Computed values

VSnS4 (space group Pmn21), sheet, 1 layer by r2SCAN+rVV10 → ΔE$_f$ -0.7 eV atom⁻¹
Sr$_2$Cu$_4$GeAs$_3$ (space group P-4m2), point defect N$_\text{i}$ (q = 0), 30-atom cell by HISS → average DOS within approximately ±0.4 eV of the Fermi level 0.237 states/eV per atom
orthorhombic CaSnO$_3$, (100) surface plane, 5.7 Å film by DFT-HSE06 → calculated E$_{gap}$ 3.6 eV; vs expt.: bulk CaSnO3 (Pnma): optical gap 4.44 eV (at an unstated temperature)
RbVCl6 (space group C2/m), (010) surface, 10.3 Å film by DFT-HSE06 → conduction band minimum below the vacuum level 6.1 eV
Mn$_2$FeAs (space group F-43m), (110) surface plane, 4.0 Å film by DFT-HSE06 → calculated E$_{gap}$ 0.0 eV
Ra$_2$FeTaO$_6$ (space group Fm-3m), point defect Cl$_\text{O}$, 1 in 24 by GAM (remark: not the ground state) → total magnetic moment per cell 19 Bohr magnetons, max. atomic spin moment m$_s$ 3.906 Bohr magnetons
Co2Pt2Rh3 (space group Cm) by DFT-PBEsol → net magnetization 0.6 μB per atom
ZrCu$_2$Si$_2$ (space group I4/mmm) by DFT (LDA) → average DOS within approximately ±0.2 eV of the Fermi level 0.259 states/eV per atom
Ta$_2$V$_3$W (space group R-3m) by r2SCAN+SOC → calculated E$_{gap}$ 0.0 eV
MgZn5S4Se2 (space group Cm), Ga substituting for Zn (site 4 of 5), 1 in 10 by DFT-r2SCAN → energy of substitution 1.8 eV
Y$_3$Cu$_3$Sb$_4$ (space group I-43d), point defect Ge$_\text{Sb}$, 1 in 16 by PET-MAD-S 1.6 (machine-learned potential) → energy of substitution 0.7 eV
NdAlH$_6$ (space group R-3m), (11-20) surface plane, 15.7 Å film by v2-sregTM (remark: doubtful) → ionisation energy 5.5 eV
La$_6$GeBi$_2$Te$_3$ (space group C2/m), point defect Bi$_\text{i}$ (q = 0), 36-atom cell by rev-vdW-DF2 → average DOS within approximately ±0.4 eV of the Fermi level 0.380 states/eV per atom
MgNi4P2 (space group P42/mnm), Al substituting for Mg, 1 in 4 by DFT-PBEsol → average DOS within approximately ±0.4 eV of the Fermi level 0.519 states/eV per atom
Zr$_2$TiPd$_3$GeSi$_2$ (space group Imm2) by DFT-r2SCAN (remark: doubtful) → electron band mass 0.83 mₑ
SrMgRh$_4$ (space group F-43m) by PET-OMat-S (machine-learned potential) → G$_{Hill}$ 34.14 GPa, polycrystalline Young's modulus (Hill) 94.09 GPa, C$_{11}$ 151.5 GPa, C$_{12}$ 117.1 GPa, C$_{44}$ 53.89 GPa, ν$_H$ 0.378
Hf2S (space group P63/mmc), Ir substituting for Hf, 1 in 16 by DFT-HSE06 → average DOS within approximately ±0.4 eV of the Fermi level 0.308 states/eV per atom
NiAuAgIn$_2$ (space group P3m1) by DFT-r2SCAN → ΔE$_f$ -0.1 eV atom⁻¹
BaRh$_4$Sn$_6$ (space group I-42m) by vdW-DF3-opt2 → calculated E$_{gap}$ 0.0 eV
K$_2$NaNbO$_4$ (space group I-4) by DFT-r2SCAN (remark: doubtful: it includes the strain energy of another functional's geometry) → ΔE$_f$ -2.4 eV atom⁻¹
Rh$_2$Ni (space group P-3m1), (10-10) surface plane, 9.1 Å film by DFT-PBEsol → surface energy γ 2.6 J/m²
MoCuAl$_2$ (space group P4/mmm), point defect In$_\text{Al}$, 6.25% In by PBEsol+DMFT → largest long-lived d-shell local moment in the paramagnetic state 0.372 Bohr magnetons, largest instantaneous d-electron local moment 1.725 Bohr magnetons
ordered In$_{0.25}$Ga$_{0.75}$Se (space group Pm-3m) by GAM → average DOS within approximately ±0.4 eV of the Fermi level 0.459 states/eV per atom, maximum phonon frequency at Γ (simulation cell) 122.0 1/cm
SnPt3Se8 (space group C2/m), neutral Se vacancy (site 3 of 4), 24-atom cell, from the pure elements by rVV10 (remark: doubtful: it relaxed to a cell whose proportions differ from the given one's by over 8%) → formation energy E$_f$ 1.8 eV
Ti2MoNi (space group P4/mmm) by LDA (VWN) → calculated E$_{gap}$ 0.0 eV
Mn$_3$Fe$_3$Ni$_4$ (space group P4/mmm), (110) surface plane, 6.9 Å film by DFT-PBEsol → net magnetization 1.5 μB per atom
Mg2IrInO6 (space group R3), neutral In-on-Ir antisite, 40-atom cell, from the pure elements by SevenNet-0+D3(BJ) (machine-learned potential) (remark: not the ground state) → formation energy E$_f$ -1.6 eV
NaSrLaBr$_6$ (space group P3), point defect v$_\text{Br}$ (q = 0) (next to 8 Br, 2 La, 1 Na and 1 Sr), 27-atom cell by DFT-PBEsol → total magnetic moment per cell 1 Bohr magnetons, max. atomic spin moment m$_s$ 0.213 Bohr magnetons
Na$_2$YbCdSb$_2$ (space group Pmc2$_1$), point defect Ag$_\text{Cd}$, 1 in 4 by PBEsol0 (remark: 4f levels left out) → calculated energy gap between occupied and unoccupied states 0.000 eV
BaMoO4 (space group P21/m), (001) surface, 14.9 Å film by DFT-r2SCAN → conduction band minimum below the vacuum level 1.6 eV
CsTlCu$_2$Cl$_4$ (space group I222), (010) surface plane, 7.9 Å film by DFT-r2SCAN → calculated lowest direct band-gap energy E$_{dir}$ 3.355 eV
La$_3$Ti$_4$O$_{12}$ (space group Amm2), point defect v$_\text{La}$ (q = 0) (site 3 of 3), 38-atom cell by DFT-HSE06 → average DOS within approximately ±0.4 eV of the Fermi level 0.356 states/eV per atom